First-principles data

formula	symmetry	method	energy of formation [eV per atom]	experiment
Sc6NiTe2	P-62m, no. 189	r2SCAN meta-GGA	-0.7	-
LaAg4Si2	Cmmm, no. 65	r2SCAN meta-GGA	-0.3	-
cubic Ba2YTaO6	-	r2SCAN meta-GGA	-3.5	-
CdPo	F-43m	r2SCAN meta-GGA	-0.4	-
kagome Fe3Sn2	R-3m	r2SCAN meta-GGA	0.1	-
cubic GaV4Se8	-	r2SCAN meta-GGA	-0.9	-
HgPd2Te3	P-3m1, no. 164	r²SCAN+rVV10	-0.3	-
ZrVAs	Pnma, no. 62	r2SCAN meta-GGA	-1.0	-
Sr2Zn5Al5	Pmmm	r2SCAN meta-GGA	-0.2	-
ZrNi3Ge2	C2/m, no. 12	r2SCAN meta-GGA	-0.5	-
Tb3GaC	Pm-3m	r2SCAN meta-GGA	-0.6	-
zinc-blende CdS	F-43m	HSE06 hybrid DFT	-0.8	formation enthalpy -147.6 kJ/mol (powder, 298 K, oxide melt drop solution calorimetry)
PmSe	P63/mmc	r²SCAN+rVV10	-2.0	-
Tm2Te3	Fddd, no. 70	r²SCAN+rVV10	-1.6	-
Mg3NiO4	Pm-3m, no. 221	HSE06 hybrid DFT	-2.5	-
Sr3Ga2O6	R-3c, no. 167	HSE06 hybrid DFT	-2.5	-